DFT results

- Ca₂SrAs₂ in P3̄m1: PET-OMAD-S (machine-learned potential) elastic constant C44 31.37 GPa, ν_VRH 0.265, polycrystalline longitudinal elastic wave velocity vl 4.309 km/s, isotropic aggregate VS 2.437 km/s, θD from the mean sound velocity 260.8 K
- SnGaInLa in Pmmm: PBEsol (remark: without LO-TO splitting) highest optical phonon frequency at Γ 159 cm⁻¹
- scheelite-type BaMoO4 in I41/a, +0.75% biaxial strain in the (001) plane: PBEsol volume per atom 16.5 Å³/atom [experiment: unstrained BaMoO4 (I41/a): volume = 16.67 Å³/atom (298 K, diffraction)]
- Hg₃AsClI₂ in Pm: PBEsol formation energy from the elements -0.35 eV atom⁻¹